Calculated properties

When tetragonal barium tungsten oxide is calculated with HSE06+D3, the elastic constant C33 is 87.4 GPa, the elastic constant C44 is 29.9 GPa and the elastic constant C66 is 39.3 GPa.
We ran revPBE+D3 on SrHI3O9 (P21/c) and found that its calculated band gap is 3.15 eV.
When Cr2GeC MAX phase (P63/mmc) is calculated with BLYP, the spin contribution to the Cr magnetic moment is 0.92 μB.
When quartz-type germanium(IV) oxide is calculated with optB86b-vdW, the calculated band gap is 3.30 eV. As measured, GeO2 (P3121) has a band gap of 6.6 eV (hexagonal, quartz type).
When monoclinic Ba₂GaSe₄ (barium gallium selenide) (P2₁/c, #14) is calculated with optB88-vdW, the cell parameter a is 13.292 angstrom, the lattice parameter b is 6.470 angstrom, the lattice parameter c is 20.743 angstrom and the unit cell parameter beta is 104.60 degrees. Measurements on Ba2GaSe4 (P21/c) find a = 13.239, b = 6.431, c = 20.643 Å (single crystal, single-crystal X-ray diffraction, on the paper's own axes).
We ran r2SCAN with spin-orbit coupling on Ba2B6O9(OH)4 (P21) (on the r2SCAN structure) and found that its calculated band gap is 6.06 eV.
When monoclinic chromic chloride is calculated with GGA-PBEsol, the spin contribution to the Cr magnetic moment is 2.61 μB. In experiments on CrCl3 (vacancy-ordered CdCl2 type), the ordered moment is 3 μB (for Cr).
We ran BLYP on α-Bi2O3 (P21/c) and found that its cell parameter a is 6.032 angstrom, its lattice parameter b is 8.724 angstrom, its lattice parameter c is 7.713 angstrom and its unit cell parameter beta is 113.11 degrees. Experimentally, it has a = 5.849, b = 8.164, c = 7.504 Å (alpha, monoclinic, 300 K, synchrotron powder XRD, on the paper's own axes).
We ran MS2 on Ce3Al (P63/mmc) and found that its net magnetic moment μ is 0.76 μ_B/atom.
We ran BLYP on rhombohedral intermetallic YFe₃ (R-3m, #166) and found that its formation energy is -0.12 eV/atom.
We ran BLYP on tausonite (strontium titanium trioxide) and found that its volume is 12.5 A^3/atom. When SrTiO3 (Pm-3m) is measured, the volume is 11.91 Å³/atom (diffraction).
When tetragonal neodymium orthovanadate (I4₁/amd, #141) is calculated with HSE06+D3 (remark: the highest polar mode's), the TO phonon frequency at Γ is 833 cm-1.
When rock-salt rubidium fluoride (Fm-3m, #225) is calculated with r²SCAN, the formation energy is -2.86 eV/atom. Measurements on it find a formation enthalpy of -549.2 kJ/mol (298 K, thermochemical table).
We ran PBE+D3 on K2Mn(SO4)2·2H2O (P-1) (remark: D3 may have made this false) and found that its spin contribution to the Mn magnetic moment is 4.17 μB.
We ran AM05 on lime (CaO) and found that its calculated Eg^dir is 3.96 eV. As measured, it has a smallest direct gap of 6.88 eV (NaCl type, single crystal, 2 K, direct gap at X point).
When hexagonal indium mononitride is calculated with GGA-PBEsol, the formation energy is 0.00 eV/atom. Experiment gives InN (P63mc) a formation enthalpy of -17 kJ/mol (298 K, Barin thermochemical tables).